DFT results

We ran OFR2 on D0c AlPt3 and found that its near-Fermi-level density of states (DOS, window half-width ≈ 0.4 eV) is 0.502 states/eV per atom.
When B substituting for C (next to 6 Nb) in TiNb5C2N4 in P1 (1 in 8) is calculated with DFT-PBEsol, the energy of substitution is 0.17 eV.
When the neutral fluorine interstitial in orthorhombic CaGa4O8Sr in Imm2, no. 44 (28-atom supercell) is calculated with OFR2, the calculated max. energy gap near E_F is 2.396 eV and the calculated E_LUMO − E_HOMO is 0.553 eV.
When gallium replacing boron in a sheet of AgBSe2 (1 in every 8 substituted) is calculated with DFT-PBEsol, the electron affinity is 4.13 eV.
We ran DFT (LDA) on a neutral Cd-on-Mg antisite in MgCdZn2O4 in P2/m (32-atom cell, from the pure elements) (remark: doubtful: it includes the strain energy of another functional's geometry) and found that its defect formation enthalpy ΔH_f is 3.21 eV.
We ran DFT-HSE06 on iridium replacing tin (6-fold site) in monoclinic O4Sn3 in P21/c, no. 14 (1 in every 12 substituted) and found that its calculated E_LUMO − E_HOMO is 1.459 eV, its total spin moment per cell is 1 Bohr magnetons and its maximum atom-resolved spin moment is 0.595 Bohr magnetons.
When sulfur replacing nitrogen in hexagonal CCrMo2N2 in P-6m2, no. 187 (1 in every 8 substituted) is calculated with r²SCAN+rVV10, the near-Fermi-level density of states (DOS, window half-width ≈ 0.4 eV) is 0.400 states/eV per atom, the spin polarisation near the Fermi level is 36.66 %, the total spin moment per cell is 7.673 Bohr magnetons and the maximum atom-resolved spin moment is 2.196 Bohr magnetons.
When a neutral Rb vacancy in RbNiC2N2Br in I4/mmm (28-atom cell) is calculated with r²SCANh, the calculated max. energy gap near E_F is 1.989 eV, the total spin moment per cell is 3 Bohr magnetons and the maximum atom-resolved spin moment is 1.603 Bohr magnetons.
We ran DFT-PBEsol on monoclinic GaIrO6Sr2 in C2/m, no. 12 and found that its V/N is 11.9 Å³ per atom.
When half-Heusler NiSbTi is calculated with DFT-PBEsol, the near-Fermi-level density of states (DOS, window half-width ≈ 0.4 eV) is 1.259 states/eV per atom.
We ran DFT-HSE06 on orthorhombic GaRhY(010) surface in Pnma, no. 62 (t_film = 6.4 Å) and found that its electron work function is 3.51 eV.
When hexagonal Ge3OTi5 in P63/mcm, no. 193 is calculated with DFT-r2SCAN, the near-Fermi-level density of states (DOS, window half-width ≈ 0.4 eV) is 0.531 states/eV per atom.
When a sheet of CdI2-type SiS2 in P-3m1 (2 layers) is calculated with r²SCAN+D3(BJ), the electron band mass is 0.28 m₀.
We ran rMS-RPBEl on a neutral Ga vacancy (next to 4 N) in InGa2N2As in P3m1 (48-atom cell) (remark: doubtful) and found that its total spin moment per cell is 0.999 Bohr magnetons.
When the (101) surface of ScZr5Ru4 in P4/mmm (12.7 Å film) is calculated with DFT-r2SCAN, the electron work function is 3.78 eV.
When tetragonal Nb3Si2(100) surface in P4/mbm, no. 127 (t_film = 10.1 Å) is calculated with r²SCAN+SOC (remark: doubtful: it includes the strain energy of another functional's geometry), the surface energy γ is 2.59 J/m^2.
We ran DFT-r2SCAN on the (100) surface of Mg2YAu2 in I4/mmm (8.1 Å film) and found that its mean nearest-neighbor separation is 2.753 angstrom, its distance between the top and bottom atomic planes of the slab is 6.583 angstrom and its minimum atomic pair distance r_min is 2.613 angstrom.
We ran MACE-MPA-0 (machine-learned potential) on tetragonal Ir2PuSi2(100) surface in P4/nmm, no. 129 (t_film = 8.2 Å) (remark: not the ground state) and found that its surface energy γ is 1.61 J/m^2.
We ran PBEsol+DMFT on orthorhombic CaO4Ti2 in Cmcm, no. 63 and found that its largest screened d-shell local moment in the paramagnetic phase is 0.227 Bohr magnetons and its maximum instantaneous local moment of a d shell is 1.335 Bohr magnetons.
When monoclinic Pb4SSe4Sn(110) surface in C2/m, no. 12 (t_film = 8.1 Å) is calculated with DFT-r2SCAN, the surface energy γ is 0.36 J/m^2.
When iridium replacing platinum (next to 6 Al and 3 Zr) in hexagonal AlPtZr in P-62c, no. 190 (1 in every 12 substituted) is calculated with DFT-HSE06, the near-Fermi-level density of states (DOS, window half-width ≈ 0.4 eV) is 0.324 states/eV per atom.
We ran HSE12s on tetragonal ordered W0.75Mo0.25(100) surface in I4/mmm, no. 139 (t_film = 11.1 Å) and found that its near-Fermi-level density of states (DOS, window half-width ≈ 0.2 eV) is 0.552 states/eV per atom.
When high-pressure O3U is calculated with PBEsol+U, the V/N is 13.7 Å³ per atom. Experimentally, O3U (Pm-3m) has a volume of 18.06 Å³/atom (diffraction).
When tetragonal AgPd2V(110) surface in P4/mmm, no. 123 (t_film = 9.8 Å) is calculated with rVV10, the electron work function is 4.82 eV.
We ran r²SCAN+SOC on V2RhGa in I4/mmm and found that its near-Fermi-level density of states (DOS, window half-width ≈ 0.4 eV) is 0.667 states/eV per atom.
When tetragonal AlBiPt2Zr2(110) surface in I-42d, no. 122 (t_film = 11.2 Å) is calculated with HISS+SOC (remark: doubtful: the gap is so narrow that the bands may be crossed or inverted), the calculated electronic band gap is 0.11 eV.
When the (110) surface of K2SCl6 in C2/m (11.1 Å film) is calculated with r²SCAN+D3(BJ) (remark: doubtful: it includes the strain energy of another functional's geometry), the surface energy γ is 0.17 J/m^2.
We ran DFT-r2SCAN on a neutral palladium monovacancy in cubic Co4PdZr in F-43m, no. 216 (24-atom supercell) and found that its near-Fermi-level density of states (DOS, window half-width ≈ 0.4 eV) is 0.904 states/eV per atom, its spin polarisation near the Fermi level is -60.94 %, its total spin moment per cell is 24.14 Bohr magnetons and its maximum atom-resolved spin moment is 1.828 Bohr magnetons.
We ran DFT-r2SCAN on hexagonal GaHf2N in P63/mmc, no. 194 and found that its formation enthalpy is -1.22 eV per atom.
When a neutral nitrogen interstitial in monoclinic CrN2W in Cm, no. 8 (32-atom supercell) is calculated with DFT-r2SCAN, the near-Fermi-level density of states (DOS, window half-width ≈ 0.4 eV) is 0.339 states/eV per atom, the total spin moment per cell is 0.088 Bohr magnetons and the maximum atom-resolved spin moment is 2.918 Bohr magnetons.
We ran DFT-HSE06 on rhombohedral Ac4Cl16CsK3 in R-3m, no. 166 and found that its V/N is 32.5 Å³ per atom.
When tetragonal Cu4NbTi4W3 in I4mm, no. 107 is calculated with DFT-PBEsol, the B_0 is 186 GPa.